Computed values

Crystal & Space group & Theory & Volume [Å³ per atom] & observed \\
\hline
tetragonal AcRhIn5 & #123 & r²SCAN & 25.4 & - \\
Pd2Tl & P63/mmc & r²SCAN & 17.5 & - \\
tetragonal Ca2Pb5Si & #123 & PBEsol & 26.9 & - \\
Ca4Cu3In2P5 & P-6m2 & HSE06 & 20.8 & - \\
monoclinic CsSiPTe & #9 & r²SCAN+rVV10 & 35.2 & - \\
tetragonal Ti2W4Tc & #139 & r²SCAN & 15.6 & - \\
Heusler Ni2NbGa & #225 & r²SCAN & 13.1 & - \\
NaCl-type MgTe & - & HSE06 & 26.1 & MgTe (P63mc): volume = 32.42 Å³/atom (diffraction) \\
cubic Li2BeSi & #216 & r²SCAN & 11.8 & - \\
LuB3O6 & Ibam & r²SCAN+rVV10 & 9.4 & - \\
Ta2RePd2 & I4/mmm & r²SCAN & 15.9 & - \\
MgSnSb2Br4 & P3m1 & HSE06+D3 & 30.2 & - \\
monoclinic Cs2Rb2MoO5 & #5 & r²SCAN & 22.2 & - \\
post-perovskite NaIrO3 & - & PBEsol & 11.2 & - \\
trigonal Sr2H2S3 & #164 & HSE06+D3 & 22.6 & - \\
tetragonal ThIrAu & #129 & r²SCAN & 21.4 & - \\